Calculated properties

## In3AsSe3 (space group Pmm2)
hybrid DFT (HSE06) results
theoretical band gap: 1.00 eV

## K$_3$Tl$_2$Sb$_3$ (space group Cmcm), temperature: 300
Boltzmann equation in PET-MAD, on a structure that the potential relaxed and DFT didn't results
mean lattice thermal conductivity at 300 K by the Boltzmann equation in a learned potential: 0.44 W/(m K)
lattice thermal conductivity in its best direction at 300 K by the Boltzmann equation in a learned potential: 0.61 W/(m K)
lattice thermal conductivity in its worst direction at 300 K by the Boltzmann equation in a learned potential: 0.27 W/(m K)
ratio of the best direction's lattice thermal conductivity to the worst's at 300 K by the Boltzmann equation in a learned potential: 2.29
mean lattice thermal conductivity with one isotope of each element at 300 K by the Boltzmann equation in a learned potential: 0.44 W/(m K)
mean width of the phonons, as a share of their frequency, at 300 K by the Boltzmann equation in a learned potential: 5.1 %

## KHgSb (space group P6$_3$/mmc)
r²SCAN+rVV10 results
formation energy: -0.45 eV per atom

## In$_3$AlAsP$_3$ (space group Pmm2)
DFT (r2SCAN) results
mean electron effective mass: 0.12 electron masses

## Na2LiBiSb2 (space group P4/mmm)
DFT (r2SCAN) results
formation energy: -0.41 eV per atom

## KOs$_2$Si$_2$ (space group I4/mmm)
DFT (r2SCAN) results
volume: 18.6 Å³ per atom

## Ag5SbS4 (space group Cmc21)
DFT (r2SCAN) results
volume: 21.2 Å³ per atom
observed: volume 21.06 Å³/atom (diffraction)

## B1 ThC
HSE06 with spin-orbit coupling results
band gap by HSE06 with spin-orbit coupling: 0.00 eV
inversion energy by HSE06 (negative if inverted): -1.89 eV
topological band gap by HSE06: 0.00 eV

## NaAlS$_2$ (space group I4/mcm)
DFT (r2SCAN) results
volume: 20.0 Å³ per atom

## UV$_2$O$_8$ (space group C2/m)
DFT (r2SCAN) results
volume: 12.9 Å³ per atom
observed: UV2O8 (Pnma): volume 15.90 Å³/atom (diffraction)

## YCu$_3$Te$_3$ (space group R-3)
r²SCAN+rVV10 results
net magnetic moment: 0.00 μB per atom

## Li$_2$PtO$_3$ (space group C2/m)
the Bethe-Salpeter equation (on r²SCAN's bands) results
total oscillator strength of the first bright exciton: 0.22 per nm³
height of the lowest singlet exciton above the lowest triplet: 358.1 meV
best-polarised oscillator strength of the first bright exciton: 0.7 per nm³
binding energy of the lowest singlet exciton by the Bethe-Salpeter equation: 1.120 eV
height of the first bright exciton above the lowest singlet: 823 meV

## Nb2O5 (space group Pbam)
hybrid DFT (HSE06) results
remark: without LO-TO splitting
highest zone-center phonon frequency: 862 cm⁻¹
observed: Nb2O5 (H, P2/m): highest zone-centre phonon 995 cm⁻¹ (298 K)

## LuS$_3$ (space group Cmcm)
r²SCAN+rVV10 results
width of the hyperbolic range of photon energy: 2.68 eV
yellowness b*: 8
least plasma energy over polarisations: 0.40 eV
plasmonic quality −ε1/ε2 at 633 nm: 3.61

## LaNbO4 (space group I41/amd)
DFT-PBEsol results
density: 5.05 g/cm³
observed: LaNbO4 (monoclinic, C2/c): density 5.906 g/cm³ (powder, X-ray density, XRD unit cell)

## Cs$_3$CuTiS$_4$ (space group P2/c), temperature: 300
Boltzmann equation in r²SCAN results
mean lattice thermal conductivity at 300 K by the Boltzmann equation in r2SCAN: 0.44 W/(m K)